Computed values

Q: What does revPBE+D3, Reuss's bound, as under hydrostatic pressure give for rhodochrosite (MnCO3) in R-3c (remark: D3 may have made this false)?
A: The bulk modulus is 95 GPa.
Experiment gives it a bulk modulus of 108 GPa (compression equation of state).

Task: estimate the PET-OMAD, harmonic, on a structure that the potential relaxed and DFT didn't result for rocksalt SrSe in Fm-3m.
Answer: TO phonon at Γ 135 cm⁻¹
Experimentally, it has a zone-centre TO phonon of 141 cm⁻¹.

Task: estimate the PBE0 result for chalcopyrite ZnGeP₂.
Answer: electronic permittivity 9.43
As measured, it has an electronic permittivity of 10.07 (chalcopyrite).

Task: estimate the PET-OMat, harmonic, on a structure that the potential relaxed and DFT didn't result for LiI in Fm-3m (remark: without LO-TO splitting).
Answer: highest zone-center phonon frequency 121 cm-1
In experiments on LiI (Fm-3m), the highest zone-centre phonon is 144 cm⁻¹ (film, far-infrared transmission).

Q: What does G₀W₀@r²SCAN, plus r²SCAN's shift by spin-orbit coupling give for B2 TlBr (at the r2SCAN+rVV10 geometry)?
A: The calculated band gap is 2.64 eV.
In experiments on it, the band gap is 2.7 eV (CsCl type, approximate).

Q: What does LAK give for ScCu2 in I4/mmm?
A: The formation energy is -0.22 eV/atom.

Q: What does revPBE+D3 give for Ba₂CuTeO₆ in C2/m?
A: The lattice constant a is 10.412 Å, the lattice constant b is 5.721 Å, the lattice constant c is 10.199 Å and the cell angle β is 106.88 degrees.

Q: What does r²SCAN-L give for Nb₅Si₃ in I4/mcm?
A: The volume is 16.1 Å³/atom.
In the lab, it shows a volume of 15.91 Å³/atom (diffraction).